Within GFN1-xTB (tight binding), monoclinic GeSi₅N₈ (Pm) (-1.5% biaxial strain in the (100) plane) is found to have a volume of 11.4 Å³ per atom.
Within MACE-MPA-0 (machine-learned potential), cubic In₃La (Pm-3m) is found to have a volume of 27.5 Å³ per atom.
Within PET-OMat-S (machine-learned potential), tetragonal Fe (I4/mmm) (-1.2% biaxial strain in the (110) plane) (remark: doubtful) is found to have a volume of 10.2 Å³ per atom. When unstrained Fe (Im-3m) is measured, the volume is 11.78 Å³/atom (diffraction).
Within MACE-MPA-0 (machine-learned potential), HfPtTi (Pnma) (at 10 GPa) is found to have a volume of 17.2 Å³ per atom.
Within vdW-DF-cx, monoclinic CuGeO₂ (Cm) (remark: doubtful) is found to have a volume of 11.4 Å³ per atom.
Within PET-OMat-S (machine-learned potential), tetragonal ScNaK₂F₆ (P4/mmm) (+0.8% biaxial strain in the (110) plane) is found to have a volume of 16.3 Å³ per atom. In the lab, unstrained ScNaK2F6 (Fm-3m) shows a volume of 15.20 Å³/atom (diffraction).
orthorhombic NbTaSiGe (Pmm2) (at 1.5 GPa) was studied in GGA-PBEsol, where its volume equals 16.0 Å³ per atom.
Within GGA-PBEsol, rhombohedral B₂NP (R3m) is found to have a volume of 8.7 Å³ per atom.